First-principles data

According to HSE06, Lu$_{2}$YAlO$_{6}$ [R$\bar{3}$, No. 148] has a calculated smallest direct gap of 5.718 eV. According to HSE06, Zn2SSe [P-4m2] has a calculated smallest direct gap of 2.786 eV. According to MS1, RuAl$_{2}$ [Fddd, No. 70] has a calculated smallest direct gap of 1.255 eV. According to HSE06, HfRuIrGa [F$\bar{4}$3m, No. 216] (constrained to the TiRuIrGa lattice) (remark: doubtful) has a calculated smallest direct gap of 0.321 eV. At the DD-RSH-CAM level, Rb$_{2}$PbCd$_{2}$Se$_{4}$ [C2/m, No. 12] shows a calculated smallest direct gap of 2.886 eV. According to PBE0, MoS2 [R3m] (on the lattice of MoSe2) has a calculated smallest direct gap of 2.303 eV. According to HSE06, ordered Sn$_{0.25}$Ge$_{0.75}$S [Pm, No. 6] (biaxially strained by +2.4% in the (001) plane) has a calculated smallest direct gap of 1.933 eV. In experiments on Sn0.25Ge0.75S (Pnma), the smallest direct gap is 1.43 eV (nanostructure, diffuse reflectance). According to HSE06, SrH2 [Pnma] (on the lattice of CaH2) has a calculated smallest direct gap of 5.048 eV. At the DD-RSH-CAM level, BaRaCaWO$_{6}$ [F$\bar{4}$3m, No. 216] shows a calculated smallest direct gap of 5.518 eV. According to PBE0, Cd$_{2}$AlNO$_{2}$ [Cmc2$_{1}$, No. 36] has a calculated smallest direct gap of 2.677 eV. At the r2SCAN level, AgTaF$_{6}$ [R$\bar{3}$m, No. 166] shows a calculated smallest direct gap of 4.221 eV. According to r2SCAN, chalcopyrite Ga$_{0.5}$Al$_{0.5}$N (biaxially strained by +2.4% in the (100) plane) has a calculated smallest direct gap of 3.167 eV. At the evGW0@r²SCAN level, Na$_{2}$PbOTe [P4/mmm, No. 123] shows a calculated smallest direct gap of 0.268 eV and a median energy of the optical transitions of 2.422 eV. At the r²SCAN+D3(BJ) level, Si$_{3}$GeTe$_{4}$I$_{4}$ [P1, No. 1] (biaxially strained by -2.25% in the (010) plane) shows a calculated smallest direct gap of 0.929 eV. According to vdW-DF-cx, Ba$_{2}$SrPbPt$_{2}$O$_{6}$ [Cm, No. 8] (biaxially strained by -1.6% in the (010) plane) (remark: doubtful: the gap is so narrow that the bands may be crossed or inverted) has a calculated smallest direct gap of 0.709 eV. According to LDA, Ca3Tl3SeS2Cl3 [Cm] has a calculated smallest direct gap of 2.671 eV.